Calculated properties

* orthorhombic perovskite CdSnO3(100) slab, 5.6-Å-thick slab: r²SCAN theoretical band-gap energy 1.5 eV [observed: bulk CdSnO3 (Pnma): band gap 3.0 eV (powder)]